First-principles data

La2GaCoO6 (R-3) was studied in HSE (remark: without LO-TO splitting), where its highest Γ-point phonon frequency equals 745 cm⁻¹. Cr3Si-type Ta3Pt was studied in MACE-MPA-0 (machine-learned potential), where its bulk modulus equals 305 GPa. Ta2Co3Cu (R-3m) was studied in SevenNet-l3i5 (machine-learned potential), where its lowest optical phonon frequency at Γ (imaginary shown as negative) equals 55.79 cm⁻¹. Cs2MgSiTe4 (I-42m) was studied in GGA-PBEsol, where its elastic stiffness constant C13 equals 7.38 GPa, its elastic stiffness constant C33 equals 50.38 GPa, its elastic stiffness constant C44 equals 7.31 GPa, its ν_H equals 0.292, its longitudinal wave velocity of the polycrystalline aggregate equals 2.466 km/s and its transverse sound velocity v_t of the polycrystalline aggregate equals 1.337 km/s. ordered SnS1.5Te0.5 (P3m1) (same cell size and shape as Zr2S3Te) was studied in BEEF-vdW, where its DOS within ~0.2 eV of E_F equals 0.313 states/eV per atom. Ru2RhAl3 (P4/mmm) was studied in GGA-PBEsol, where its lowest optical phonon frequency at Γ (imaginary shown as negative) equals 123.8 cm⁻¹. HfPtSi (F-43m) was studied in r²SCAN, where its volume equals 18.6 A^3/atom. Experiment gives HfPtSi (Pnma) a volume of 15.91 Å³/atom (diffraction). Within WC, VMo3 (P4/mmm) is found to have a DOS within ~0.2 eV of E_F of 0.496 states/eV per atom and an average Fermi velocity of 6.850 10⁵ m/s.